Formula  Space group  Theory  Remark  Result
rhombohedral F30GeNa6Th7(11-20) surface  R-3, rhombohedral  r²SCAN  -  surface formation energy 0.42 J/m^2
cubic Hf3NZn3(111) surface  Fd-3m, cubic  r²SCAN  -  surface formation energy 1.91 J/m^2
monoclinic GaGdMg11O36Si11  Pm, monoclinic  r²SCAN  the magnetic order is undecided  magnetic moment per atom 0.12 μB/atom
trigonal Ga2Lu2OS6Sr  P312, trigonal  an estimate of Ce³⁺'s light (r²SCAN+U ΔSCF and a learned potential's force constants)  in a strongly distorted host  estimated Stokes shift of the Ce³⁺ emission 0.38 eV; estimated spectral width of each of the two luminescence bands of trivalent cerium at 300 K 243 meV